Calculations on Pt2Mo-type VNi2 in Immm with HSE yield a ΔHf of -0.1 eV per atom. With GFN1-xTB (tight binding), we obtain for cubic MgTi2O4 (-1% strain applied along the [001] axis) an average DOS within approximately ±0.4 eV of the Fermi level of 1.101 states/eV per atom, an E_strain of 0.076 meV per atom and a longitudinal stress in uniaxial tension (+) or compression (−) of -0.298 GPa. Calculations on InWN3 in P21/m with MS0 yield a ΔHf of 0.0 eV per atom. With HSE, we obtain for monoclinic Sc2S3 in C2/m, #12 (-2.25% [010] uniaxial strain, lateral dimensions fixed) a calculated min. direct gap of 2.213 eV. Measurements on unstrained Sc2S3 (Fddd) find a band gap of 2.8 eV. Calculations on monoclinic ordered Ba1.5Sr0.5HfSe3S in C2, #5 with r²SCAN yield a mean shortest distance from S to any other atom of 2.369 Å and a mean shortest distance from Se to any other atom of 2.515 Å. Calculations on trigonal Fe3AlNi2 in P3m1, #156 with r²SCAN yield an average volume per atom of 12 A^3/atom. Calculations on tetragonal Y2PdAg in P4/mmm, #123 (+2% (110) biaxial strain) with optPBE-vdW yield an average volume per atom of 23 A^3/atom. Calculations on trigonal MgHg2Zn3Se6 in P3m1, #156 with MACE-MPA-0+D3(BJ) (machine-learned potential) (remark: without LO-TO splitting) yield a highest-frequency Γ mode without LO–TO splitting of 299 1/cm. With HSE, we obtain for rhombohedral Na2TaBiO6 in R3, #146 an average volume per atom of 12 A^3/atom. Calculations on orthorhombic SrLaSi2 in Pmc21, #26 with GGA-PBEsol yield a K0 of 60 GPa. With BEEF-vdW, we obtain for Co2Si in P-62m a ΔHf of -0.3 eV per atom. Measurements on Co2Si (Pnma) find a formation enthalpy of -115 kJ/mol (298 K). With r²SCAN, we obtain for dolomite-type SrMgC2O6 ((0001) biaxial strain, ε∥ = +2%, ε⊥ = 0) (remark: without LO-TO splitting) a highest-frequency Γ mode without LO–TO splitting of 1429 1/cm. With WC, we obtain for cubic MnRu2Bi in Fm-3m, #225 an average DOS within approximately ±0.2 eV of the Fermi level of 0.759 states/eV per atom, an average Fermi velocity of 2.679 10⁵ m/s, a DOS spin polarization near EF of 92.68 % and a maximum atom-resolved spin moment of 3.507 Bohr magnetons. Calculations on NbS2 in R-3m (-1% biaxial strain in the (0001) plane) with r²SCAN+D3(BJ) yield a relative change in the (0001) interplanar spacing of 0.394 %. With r²SCAN, we obtain for rhombohedral LiNbO3 in R3c, #161 (+1% (11-20) biaxial strain) an average volume per atom of 11 A^3/atom. Experimentally, unstrained LiNbO3 (R3c) has a volume of 10.61 Å³/atom (293 K, diffraction). Calculations on monoclinic CsVS2 in C2/c, #15 with r²SCAN yield a total magnetic moment per atom of 0.0 μB/atom. Calculations on orthorhombic ordered Cs0.5K0.5Li2As0.5P0.5 in Pmm2, #25 with PBEsol+D3(BJ) (remark: without LO-TO splitting) yield a highest-frequency Γ mode without LO–TO splitting of 478 1/cm. With r²SCAN, we obtain for AsNO in Cc (on the lattice of PNO) (remark: without LO-TO splitting) a highest-frequency Γ mode without LO–TO splitting of 1009 1/cm. Calculations on GaP in P42/mnm with r²SCAN yield an aggregate compressional wave velocity VP of 5.937 km/s, a polycrystalline transverse sound velocity of 3.284 km/s and a θD from the mean sound velocity of 392.8 K. Experimentally, GaP (F-43m) has a longitudinal speed of sound of 6.32 km/s (298 K) and a transverse speed of sound of 3.75 km/s. Experimentally, GaP (cubic, F-43m) has a Debye temperature of 445 K (300 K). With HSE, we obtain for tetragonal Pt4Zn in I4/m, #87 a minimum optical phonon frequency ω_min at the Γ point (imaginary modes negative) of 95.39 1/cm. Calculations on Cu2ZnSiS4 in Pmn21 (+2.25% uniaxial strain along [001]) with r²SCAN yield a static dielectric constant of 9. With PET-OMat-S (machine-learned potential), we obtain for tetragonal NbVPt2 in P4/mmm, #123 an elastic stiffness c44 of 136.7 GPa, a VRH Poisson's ratio of 0.279, an aggregate compressional wave velocity VP of 5.167 km/s, a polycrystalline transverse sound velocity of 2.860 km/s and a θD from the mean sound velocity of 381.2 K. With DFT-LDA, we obtain for RbZn2BO3Br2 in R32 (remark: without LO-TO splitting) a highest-frequency Γ mode without LO–TO splitting of 1269 1/cm. Calculations on SrFe2PAs in I4mm with PET-OMAD-S (machine-learned potential) (remark: without LO-TO splitting) yield a highest-frequency Γ mode without LO–TO splitting of 414 1/cm. With r²SCAN+SOC, we obtain for CuMgPtSb in F-43m an average DOS within approximately ±0.2 eV of the Fermi level of 0.230 states/eV per atom and an average Fermi velocity of 5.825 10⁵ m/s. With HSE, we obtain for rhombohedral LiAgPb2I6 in R3, #146 (2 GPa) a calculated E_gap of 3.2 eV. With WC, we obtain for tetragonal VNi2Si2 in I4/mmm, #139 (in the TaNi2Si2 lattice) a total magnetic moment per atom of 0.2 μB/atom. With r²SCAN+rVV10, we obtain for orthorhombic WNi2 in Immm, #71 an average volume per atom of 12 A^3/atom. With r²SCAN, we obtain for tetragonal FeAgO4 in I-4, #82 a minimum optical phonon frequency ω_min at the Γ point (imaginary modes negative) of 99.49 1/cm. Calculations on trigonal Ga2NP in P3m1, #156 with BEEF-vdW (remark: without LO-TO splitting) yield a highest-frequency Γ mode without LO–TO splitting of 597 1/cm. Calculations on tetragonal Ba2As in I4/mmm, #139 (+3% (100) biaxial strain) with r²SCAN yield a calculated E_gap of 0.0 eV. Calculations on RbLiZnO2 in C2/m with r²SCAN yield an a-axis length of 10.84 Å, a b-axis lattice constant of 3.380 Å, a lattice constant c of 8.401 Å, a crystal density of 4.623 g/cm^3, an average nearest-neighbor distance of 2.147 Å and a lattice parameter β (conventional cell) of 117.7 degrees.